Computed values

Formula & Space group & Case & Functional & Remark & Result & experimental value \\
\hline
tetragonal O$_{3}$SrTi & I4/mcm & at a pressure of 3 GPa & r2SCAN & - & cell length a 5.497 Å; unit-cell edge length c 7.804 Å; crystallographic density D$_{x}$ 5.168 g/cm³; average nearest-neighbor distance ⟨d$_{NN}$⟩ 2.090 Å; average of the 6 shortest interatomic distances from the Ti site 1.950 Å & O3SrTi (I4/mcm) at ambient pressure: a = 5.507, c = 7.796 Å (50 K); O3SrTi (tausonite, cubic perovskite, Pm-3m) at ambient pressure: density 5.12 g/cm³ \\
LaO$_{2}$TeY & I4mm & ε$_{biax}$ = -1.6% in the (001) plane & r²SCANh & - & calculated energy band gap 2.5 eV & - \\
Bi$_{2}$O$_{6}$SrTi & R3 & - & PBEsol & - & ΔH$_{f}$ -2.2 eV/atom & - \\
MnFePd2Ni4 & P4/mmm & - & PBEsol & - & V/N 12 Å³ per atom & - \\
W4S6TeSe & P1 & - & GFN1-xTB (tight binding) & doubtful: it relaxed to a cell whose proportions differ from the given one's by over 8% & directional harmonic mean hole mass ⟨1/m$_{h}$*⟩⁻¹ 0.680 m_0 & - \\
rhombohedral As$_{2}$Te$_{3}$ & - & ε$_{biax}$ = +2.25% in the (0001) plane & PET-OMat-S+D3(BJ) (machine-learned potential) & - & ΔE vs. the undeformed cell 5.130 meV atom⁻¹; avg. in-plane stress (+ = tension) 1.329 GPa & - \\
tetragonal HfO$_{2}$ & - & uniaxial strain ∥ [110]: -1.6% & AK13 & doubtful & directional harmonic mean hole mass ⟨1/m$_{h}$*⟩⁻¹ 1.365 m_0 & - \\
NbTaZr & P3m1 & ε$_{biax}$ = -3.6% in the (0001) plane, all other strains zero & r2SCAN & - & average DOS within approximately ±0.2 eV of the Fermi level 1.171 states/eV per atom; average v$_{F}$ 3.276 10⁵ m/s; ΔE vs. the undeformed cell 56.92 meV atom⁻¹; avg. in-plane stress (+ = tension) -13.75 GPa & - \\
Fe$_{5}$Ge$_{7}$ & I4mm & - & MACE-MPA-0 (machine-learned potential) & - & ΔH$_{f}$ 0.0 eV/atom & - \\
ordered Zn$_{0.5}$Hg$_{0.5}$S$_{0.5}$Se$_{0.5}$ & P3m1 & ε$_{biax}$ = -4.5% in the (10-10) plane & Stillinger-Weber (force field) & - & ΔE vs. the undeformed cell 35.54 meV atom⁻¹; avg. in-plane stress (+ = tension) -5.320 GPa & - \\
AgCuIn$_{2}$ & P-6m2 & - & HISS & - & V/N 19 Å³ per atom & - \\
ReSTe & P-6m2 & - & PBEsol & doubtful: it includes the strain energy of another functional's geometry & ΔH$_{f}$ 0.0 eV/atom & - \\